At the GGA-PBEsol level, ScLaBiFeO6 in R3 (+2.4% biaxial strain in the (0001) plane) shows an a-axis length of 5.792 Å, a lattice parameter c of 13.50 Å, a ρ of 6.918 g/cm3, a mean nearest-neighbour distance of 2.096 Å, a smallest first-neighbour distance of oxygen of 1.961 Å and a largest O–ligand distance in the first coordination shell of 2.404 Å.
According to rev-vdW-DF2, trigonal WNbSe3Te in P3m1, #156 (+3% biaxial strain in the (0001) plane) has a volume per atom of 23.4 A^3/atom.
According to revTPSS, tetragonal NaBiRu2O6 in P4mm, #99 (remark: doubtful) has a highest spin moment of any atom of 0.273 μ_B.
At the GGA-PBE level, trigonal CdHg2SeTe2 in P3m1, #156 (+1.8% shear strain between [1-100] and [11-20]) shows an E(ε) − E(0) of 0.415 meV per atom and a shear stress of 0.242 GPa.
According to WC, cubic Cs2HgBiF6 in Fm-3m, #225 has a density of states at the Fermi level of 0.348 states/eV per atom.
At the PET-OMat-S (machine-learned potential) level, tetragonal WS3 (tungsten trisulfide) in P-42_1m, #113 (remark: doubtful: it includes the strain energy of another functional's geometry) shows a ΔEf of -0.21 eV per atom.
At the bond-order (force field) level, CdZn3Te4 in P3m1 shows a volume per atom of 28.9 A^3/atom.
According to MACE-MPA-0 (machine-learned potential), tetragonal AlBN2 in P-4m2, #115 has a volume per atom of 8.1 A^3/atom.
At the GGA-PBE level, tetragonal Sr2HfPbO6 in P4/mmm, #123 shows a ρ of 7.331 g/cm3, a mean nearest-neighbour distance of 2.254 Å, an a-axis length of 4.210 Å, a lattice parameter c of 8.397 Å and a ⟨d⟩ from the Hf site to its 6 NNs of 2.083 Å.
According to GGA-PBEsol, Cs2Pb2Br5I in Cmmm (+1.6% biaxial strain in the (010) plane) has an a-axis length of 11.95 Å, a b lattice parameter of 12.14 Å, a lattice parameter c of 5.943 Å, a ρ of 4.645 g/cm3, a mean nearest-neighbour distance of 3.153 Å and a smallest first-neighbour distance of iodine of 3.117 Å.
At the r²SCAN level, trigonal Li3AgMn2F12 in P-3, #147 shows a highest spin moment of any atom of 2.860 μ_B.
At the GGA-PBEsol level, BaCa2PbO in P4/mmm (+1% biaxial strain in the (100) plane) (remark: without LO-TO splitting) shows a highest-frequency Γ mode without LO–TO splitting of 285 1/cm.
According to rVV10, trigonal ScSnGeSbSe5 in P3m1, #156 has a hole effective mass (harmonic mean over directions) of 0.458 m0.
At the WC level, orthorhombic Nb2O5 (niobium pentoxide) in Pbam, #55 (+0.5% uniaxial strain along [010]) (remark: doubtful) shows a hole effective mass (harmonic mean over directions) of 3.836 m0.
At the GGA-PBEsol level, rocksalt barium sulfide in Fm-3m, #225 (+2% uniaxial strain along [001]) (remark: without LO-TO splitting) shows a highest-frequency Γ mode without LO–TO splitting of 152 1/cm. As measured, unstrained BaS (Fm-3m) has a highest zone-centre phonon of 150 cm⁻¹ (infrared reflection TO mode).
At the GGA-PBEsol level, rocksalt titanium nitride shows a D(E) averaged from about 0.2 eV below to about 0.2 eV above EF of 0.404 states/eV per atom, a mean Fermi velocity ⟨vF⟩ of 7.266 10⁵ m/s, a Hill shear modulus of 204.3 GPa, a polycrystalline Young's modulus (Hill) of 499.9 GPa, a second-order elastic constant C11 of 649.1 GPa and a second-order elastic constant C12 of 126.9 GPa. Experimentally, it has a shear modulus of 173 GPa (Brillouin scattering), a Young's modulus of 440 GPa, a C11 of 625 GPa (cubic) and a C12 of 165 GPa (cubic).
According to GGA-PBEsol, an ultrathin sheet of Ti2MoS4Se2 (on the lattice of W2MoS4Se2) (remark: doubtful) has an electron work function of 5.99 eV.
According to GGA-PBEsol, BaPbTi2O6 in Pmm2 (-1.5% biaxial strain in the (001) plane) has an E(ε) − E(0) of 3.912 meV per atom and an average in-plane stress (σxx + σyy)/2 (tensile > 0) of -3.144 GPa.
According to GGA-PBEsol, trigonal TiO2 (titanium dioxide) in P3_221, #154 has an average ε∞ of 3.664, a long-wavelength index of refraction (isotropic average) of 1.914, a birefringence Δn (ne − no) of 0.036 and a min. optical phonon freq. at Γ (imag. as negative) of 22.62 1/cm. In experiments on TiO2 (anatase, I41/amd), the refractive index is 2.5. In experiments on TiO2 (rutile, P42/mnm), the electronic permittivity is 7.33 (low temperature) and the size of the birefringence is 0.29 (at 589 nm).
At the WC level, NaBiZr2O6 in P4/mmm shows an electron band mass of 0.42 m0.
According to CHGNet 0.3.0 (machine-learned potential), orthorhombic MnCoB4 in Pmm2, #25 (+2.4% biaxial strain in the (001) plane, other dimensions held) has an E(ε) − E(0) of 12.10 meV per atom and an average in-plane stress (σxx + σyy)/2 (tensile > 0) of 10.18 GPa.
According to GGA-PBE, trigonal In2GaAs3 in P3m1, #156 has a ΔEf of -0.25 eV per atom.
According to vdW-DF2, monoclinic Zn4Se3O in Cm, #8 has a ΔEf of -0.87 eV per atom.
According to AM05, Ca3FeN3 in P63/m has a magnetic moment per atom of 0.00 μ_B/atom.
At the GGA-PBE level, monoclinic SnReSe4 in P2/m, #10 (remark: doubtful: the run may have ended in a false, metastable or unconverged electronic or spin state) shows a magnetic moment per atom of 0.16 μ_B/atom.
According to PET-OMat-S (machine-learned potential), hexagonal CaTiCo10 in P6/mmm, #191 (-1.5% biaxial strain in the (0001) plane) has an E(ε) − E(0) of 4.631 meV per atom and an average in-plane stress (σxx + σyy)/2 (tensile > 0) of -3.892 GPa.
At the LDA level, Lu2SiGe in Pmn21 shows a ρ of 9.613 g/cm3, a mean nearest-neighbour distance of 2.662 Å, an a-axis length of 3.740 Å, a b lattice parameter of 7.580 Å, a lattice parameter c of 5.492 Å and a ⟨d⟩ from the Lu site to its 7 NNs of 2.900 Å.
At the MACE-MPA-0 (machine-learned potential) level, hexagonal Ga2SbBr in P-6m2, #187 (remark: doubtful: it includes the strain energy of another functional's geometry) shows a ΔEf of -0.19 eV per atom.
According to PBE+D3(BJ), orthorhombic AlPS4 (aluminum thiophosphate) in P222, #16 (remark: without LO-TO splitting) has a highest-frequency Γ mode without LO–TO splitting of 586 1/cm.
According to PBE+D3(BJ), Se in C2/m has a ρ of 5.943 g/cm3, a mean nearest-neighbour distance of 2.667 Å, an a-axis length of 6.741 Å, a b lattice parameter of 3.804 Å, a lattice parameter c of 5.165 Å and an angle between the a and c axes of the conventional cell of 91.26 degrees. When Se (metallic, P3121) is measured, the density is 4.79 g/cm³ (298 K).
At the rSCAN level, orthorhombic TiGeSi2O8 in Immm, #71 (+2% biaxial strain in the (100) plane) shows a volume per atom of 9.1 A^3/atom.
According to TPSS, LaPd2As2 in I4/mmm (+3% biaxial strain in the (001) plane) has a D(E) averaged from about 0.2 eV below to about 0.2 eV above EF of 0.330 states/eV per atom.